Calculated properties

PdCu2 (space group Fd-3m) by r²SCAN → lattice parameter a 6.720 Å, volumetric mass density 10.22 g/cm^3, avg. NN distance rNN 2.513 Å
L12 Fe3Ga by r²SCAN → lattice parameter a 3.641 Å, volumetric mass density 8.162 g/cm^3, avg. NN distance rNN 2.575 Å, shortest bond length from Fe to its first coordination sphere 2.575 Å, distance from Fe to its farthest first-shell neighbor 2.575 Å; vs experiment: a = 3.679 Å (diffraction)
hexagonal ZrCuSn (space group P63mc), (0001) plane strained biaxially by +0.5% by r²SCAN → lattice parameter a 4.477 Å, cell parameter along the c axis 6.529 Å, volumetric mass density 8.016 g/cm^3, avg. NN distance rNN 2.702 Å, shortest bond length from Cu to its first coordination sphere 2.626 Å, distance from Cu to its farthest first-shell neighbor 2.855 Å
AgAlS2 (space group P3m1), +1.5% biaxial strain in the (0001) plane by r²SCAN → lattice parameter a 3.570 Å, cell parameter along the c axis 6.798 Å, volumetric mass density 4.404 g/cm^3, avg. NN distance rNN 2.426 Å, shortest bond length from Ag to its first coordination sphere 2.427 Å, distance from Ag to its farthest first-shell neighbor 2.709 Å; vs experiment: unstrained AgAlS2 (chalcopyrite, I-42d): density = 3.94 g/cm³; unstrained AgAlS2 (P3m1): a = 3.5, c = 6.84 Å (diffraction)